Simulation summary

ZrSiO4 in F-43m by DFT (PBE) -> formation enthalpy -3.04 eV/atom [lab value: ZrSiO4 (zircon, I41/amd): formation enthalpy -3.5125 eV/atom (298 K)]
indium aluminum phosphide (In5AlP6) in Pm by DFT-LDA (remark: doubtful: it includes the strain energy of another functional's geometry) -> formation enthalpy -0.26 eV/atom
ordered W0.5Mo0.5O3 in P4mm, +2% biaxial strain in the (001) plane by DFT (PBEsol) -> atomic volume 14.3 A^3/atom
niobium tungsten selenide (NbWSe4) in P-6m2, -1.2% biaxial strain in the (0001) plane by PBE+D3(BJ) (remark: without LO-TO splitting) -> highest optical phonon frequency at Γ 321 1/cm
rock-salt VC in Fm-3m, at 3 GPa by DFT-LDA -> atomic volume 8.5 A^3/atom [lab value: VC (Fm-3m) at ambient pressure: volume 9.14 Å³/atom (diffraction)]
yttrium thallium bromide (YTlBr4) in Cmmm by HSE06@PBE -> theoretical direct gap Eg,dir 3.930 eV
tetragonal LaOCl in P4/nmm by HSE06@PBE -> theoretical Eg 6.39 eV
HfZr2VSe8 in P3m1, on the lattice of HfZr2VS8 by rev-vdW-DF2 -> theoretical Eg 0.00 eV
nickel silicide (NiSi) in Fm-3m by DFT (r2SCAN) -> atomic volume 13.0 A^3/atom [lab value: NiSi (Pnma): volume 12.09 Å³/atom (diffraction)]
potassium yttrium cobalt oxide (KYCo2O6) in P4/mmm by MACE-MPA-0 (machine-learned potential) -> bulk elastic modulus 142 GPa
face-centered cubic Ru by DFT (r2SCAN) -> atomic volume 13.6 A^3/atom [lab value: Ru (P63/mmc): volume 13.55 Å³/atom (diffraction)]
CsSnBrCl2 in P4/mmm by PET-OMat-S (machine-learned potential) -> atomic volume 37.5 A^3/atom